DFT results

## Ga₅P₃As₂ in R3m, (0001) plane strained biaxially by -1.2%
PBE results
volume per atom: 22 Å^3/atom

## YScAlN₃ (yttrium scandium aluminum nitride) in Imm2, +2.4% axial strain in the [001] direction
r2SCAN results
volume per atom: 12 Å^3/atom

## Be-Al compound BeAl in P6̄m2, at 8 GPa
r2SCAN results
volume per atom: 12 Å^3/atom

## bcc elemental tantalum
AM05 results
volume per atom: 18 Å^3/atom
measured: volume = 18.06 Å³/atom (diffraction)

## lead zirconate titanate 50/50 in Amm2, +1% axial strain in the [010] direction
PBE results
volume per atom: 14 Å^3/atom

## Gd₃Mn₄Co₇B₄ (gadolinium manganese cobalt boride) in Cmmm
PBE+U results
volume per atom: 12 Å^3/atom

## aluminum orthotantalate in I4₁/a
PBE results
volume per atom: 10 Å^3/atom
measured: AlTaO4 (C2/m): volume = 11.73 Å³/atom (diffraction)

## HfSnS₄ (hafnium tin sulfide) in P3̄m1, (0001) plane strained biaxially by +2.4%
PET-OMat-S+D3(BJ) (machine-learned potential) results
volume per atom: 23 Å^3/atom

## VRuSi (vanadium ruthenium silicide) in P6̄2m
PET-OMat-S (machine-learned potential) results
volume per atom: 14 Å^3/atom

## ScRuNi₂O₆ (scandium ruthenium nickel oxide) in R3
PBEsol results
remark: not the ground state; doubtful
volume per atom: 10 Å^3/atom

## Ga₆AsSb₅ in Cm, (001) plane strained biaxially by -1%
PBEsol results
volume per atom: 27 Å^3/atom

## L12 Fe₃Ni in Pm3̄m
SevenNet-0 (machine-learned potential) results
volume per atom: 12 Å^3/atom

## hafnium(IV) silicate in P6̄m2, (0001) plane strained biaxially by -4.5%
PET-OMAD-S (machine-learned potential) results
volume per atom: 22 Å^3/atom
measured: unstrained HfSiO4 (I41/amd): volume = 10.73 Å³/atom (diffraction)

## Ni-Al compound NiAl₅ in C2/m, -3% axial strain in the [100] direction
PBE results
volume per atom: 15 Å^3/atom

## villiaumite (sodium fluoride)
PBEsol results
volume per atom: 12 Å^3/atom
measured: volume = 12.49 Å³/atom (341 K, diffraction)

## Pb3HgS4 in P3m1
r2SCAN results
volume per atom: 32 Å^3/atom